According to HSE06, a (010)-oriented surface of Al4Mg2Sr3 (space group C2/m) (film thickness 7.2 Å) (remark: doubtful: it includes the strain energy of another functional's geometry) has a specific surface energy of 0.7 J/m².
According to HSE06, a neutral Zr vacancy defect (VZr) in Pd3ZrSc2 (space group P4/mmm) (24 atoms/cell) has a mean density of states in a window of roughly ±0.4 eV centred on E_F of 0.598 states/eV per atom.
At the r²SCAN level, Ni2Rh3InCo10 (space group Pm) shows a volume of 12 A^3/atom.
At the HSE12 level, Cs2AlGaC4O12 (space group P-1) shows a computed band gap of 6.7 eV.
At the GGA-PBEsol level, a (100)-oriented surface of HgSe (mercury selenide) (space group Pmmn) (film thickness 4.3 Å) shows an EA of 4.2 eV.
At the HSE06 level, a (101)-oriented surface of Ga2Ni4Sr (space group I4/mcm) (film thickness 10.5 Å) shows a computed band gap of 0.0 eV.
At the r²SCAN level, Sb on the Se site (SbSe) in a sheet of MoWS3Se (1 out of 6) shows a computed maximum bandgap in the neighbourhood of the Fermi energy of 1.550 eV and a computed highest occupied to lowest unoccupied eigenvalue gap of 0.000 eV.
According to r²SCAN, VMoW2Se8 (space group Pmm2) has a mean density of states in a window of roughly ±0.4 eV centred on E_F of 0.337 states/eV per atom.
At the PET-OMAD-S (machine-learned potential) level, a neutral Ga vacancy defect (VGa) (9-fold site) in Ga3LaMg4 (space group P4/mmm) (32-atom cell, chemical potentials of the pure elements) shows a formation enthalpy of 1.3 eV.
At the r²SCAN level, a (001)-oriented surface of In2ZnSc (space group Cmcm) (film thickness 7.4 Å) shows a specific surface energy of 0.8 J/m².
According to r2SCAN+rVV10, CrTa2Se6 (space group C2/m) has a net magnetization of 0.3 μ_B/atom.
According to GW (G0W0 from r2SCAN), ScGeBiTe4 (space group R3m) has a computed E_g^dir of 1.177 eV.
As measured, CrCaO3 (Pnma) has an ordered moment of 1.2 μB (perovskite, for Cr, quoted experimental value). According to optPBE-vdW, orthorhombic perovskite CrCaO3 (remark: not the ground state) has a mean density of states in a window of roughly ±0.4 eV centred on E_F of 0.528 states/eV per atom, a spin polarization around the Fermi energy of 95.99 % and a max. atomic spin moment m_s of 1.883 Bohr magnetons.
In experiments on KTaO3 (Pm-3m), the band gap is 3.6 eV (n-type). According to LDA, a neutral Ta vacancy defect (VTa) in KTaO3 (KTO) (space group Cmmm) (40 atoms/cell) has a computed maximum bandgap in the neighbourhood of the Fermi energy of 2.007 eV and a computed highest occupied to lowest unoccupied eigenvalue gap of 0.848 eV.
At the HSE06 level, a (010)-oriented surface of CdPt2Ca2 (space group Immm) (film thickness 11.6 Å) (remark: doubtful: it includes the strain energy of another functional's geometry) shows a specific surface energy of 1.0 J/m².
According to HISS+SOC, a (0001) film of Ca (about 13 Å thick) has a computed band gap of 0.0 eV.
At the r²SCAN level, a neutral Zn-on-Ta antisite (ZnTa) in ZnMn4Ta (space group F-43m) (24 atoms/cell) (remark: doubtful) shows a mean density of states in a window of roughly ±0.4 eV centred on E_F of 0.984 states/eV per atom, a total magnetic moment per cell of 16.81 Bohr magnetons and a max. atomic spin moment m_s of 1.347 Bohr magnetons.
Experimentally, undoped ZnIn2Se4 (phase not stated) has a band gap of 1.82 eV (single crystal, photoelectric measurements). According to HSE06, Te on the Se site (TeSe) in ZnIn2Se4 (zinc indium selenide) (space group P-42m) (1 out of 16) has a computed maximum bandgap in the neighbourhood of the Fermi energy of 1.669 eV and a computed highest occupied to lowest unoccupied eigenvalue gap of 1.669 eV.
According to GGA-PBEsol, Pt on the Ag site (PtAg) in Ag2Rh2La3Ge4 (space group Immm) (1 out of 6) (remark: doubtful: it relaxed to a cell whose proportions differ from the given one's by over 8%) has a mean density of states in a window of roughly ±0.4 eV centred on E_F of 0.600 states/eV per atom.
According to r²SCAN, a neutral Hg vacancy defect (VHg) (site 4 of 5) in ZnHg5Te6 (space group P3m1) (48-atom cell, chemical potentials of the pure elements) has a formation enthalpy of 1.4 eV.
According to r²SCAN, a (11-20)-oriented surface of millerite (nickel(II) sulfide) (film thickness 4.7 Å) has an E_vac − E_F of 5.3 eV.
According to LDA, FeMnTi2 (space group Fm-3m) has a mean density of states in a window of roughly ±0.2 eV centred on E_F of 0.835 states/eV per atom, a mean Fermi speed of 3.491 10⁵ m/s, a spin polarization around the Fermi energy of -19.10 % and a max. atomic spin moment m_s of 0.338 Bohr magnetons.
According to r²SCAN, a (010)-oriented surface of LuSeO3Cl (space group Pnma) (film thickness 6.8 Å) has a computed E_g^dir of 5.051 eV.
According to PBEsol+D3, a (010)-oriented surface of NaGaO2 (sodium gallate) (space group Pna2_1) (film thickness 10.8 Å) (remark: doubtful: it includes the strain energy of another functional's geometry) has a specific surface energy of 1.4 J/m².